Computed values

According to r²SCAN+SOC, the (001) facet of Ti₆AuGa₅ intermetallic (Immm) (17.7 Å thick film) has a vacuum work function of 4.15 eV.
At the HSE06 level, the (110) surface of Cs3CoH6 (Fm-3m) (12.4 Å film) shows an ionization potential of 3.91 eV.
At the HSE06 level, the (10-10) surface of Mg6ZnIn2 (P-62m) (7.0 Å film) (remark: doubtful: it includes the strain energy of another functional's geometry) shows a surface energy γ of 0.65 J m⁻².
According to HISS, the (110) facet of ordered Ba₀.₂₅Sr₀.₇₅S (P4/mmm) (12.2 Å thick film) (remark: doubtful: it includes the strain energy of another functional's geometry) has a surface energy γ of 0.38 J m⁻².
At the r²SCAN+D3(BJ) level, a rhenium atom occupying a silicon lattice site (Re_Si) (site 2 of 2) in SiSe₂ (P2₁/c) (substitution level 1/8) shows a lattice parameter a of 6.315 Å, a cell length b of 16.98 Å, a unit-cell parameter c of 6.268 Å, a mean dopant-site bond length (CN = 4) of 2.361 Å and a ΔV/V (per-atom volumes) of 1.139 %.
At the r2SCAN level, Mo substituting for Nb in Ta2NbCN2 (P3m1) (1 in 4) shows a lattice parameter a of 2.965 Å, a unit-cell parameter c of 8.607 Å, a mean dopant-site bond length (CN = 6) of 2.232 Å and a ΔV/V (per-atom volumes) of -0.807 %.
According to v2-sregTM, an arsenic atom occupying a sulfur lattice site (As_S) in rubidium potassium sulfide RbKS (Pnma) (substitution level 1/8) (remark: doubtful) has a calculated largest eigenvalue gap in the neighborhood of the Fermi level of 1.215 eV.
At the MACE-MPA-0 (machine-learned potential) level, an aluminum atom occupying a niobium lattice site (Al_Nb) (7-fold site) in niobium selenide Nb₅Se₄ (I4/m) (substitution level 1/15) shows a substitution energy E_sub of 1.05 eV.
At the r²SCAN+SOC level, the (101) facet of rutile SnO₂ (P4₂/mnm) (10.7 Å thick film) shows an ionization potential of 7.47 eV. In the lab, SnO2 (rutile, P42/mnm) shows an ionisation energy of 8.5 eV.
At the r²SCAN+rVV10 level, Ta substituting for W (site 1 of 3) in NbW3Se6Te2 (Pm) (1 in 6) shows a density of states within about 0.4 eV of the Fermi energy of 0.407 states/eV per atom.
At the r2SCAN level, Nb substituting for Mo (next to 6 Ge and 4 Si) in WMo2Ge3Si3 (Cm) (1 in 6) shows a density of states within about 0.4 eV of the Fermi energy of 0.202 states/eV per atom.
At the HSE06 level, BaPdSbO6 (P312) shows a calculated band gap of 0.00 eV.
At the r²SCAN+rVV10 level, an indium atom occupying a tin lattice site (In_Sn) (site 1 of 3) in Fe₅Sn₇ intermetallic (I4mm) (substitution level 1/21) shows a density of states within about 0.4 eV of the Fermi energy of 0.514 states/eV per atom, a near-E_F spin polarization of -16.93 %, a net magnetic moment of the simulation cell (spin only) of 35.92 μ_B and a largest single-site spin moment (m_max) of 2.675 μ_B.
According to PBEsol, SiCO₄ (P1) has a conduction-band effective mass of 0.62 mₑ.
At the PBEsol level, MgPtGa3 (I4mm) shows a softest optical mode frequency at q = 0 (negative if unstable) of 87.10 cm-1.
At the vdW-DF2 level, CeAgSi2 (Cmcm) (remark: doubtful: it includes the strain energy of another functional's geometry) shows a formation enthalpy of -0.20 eV per atom.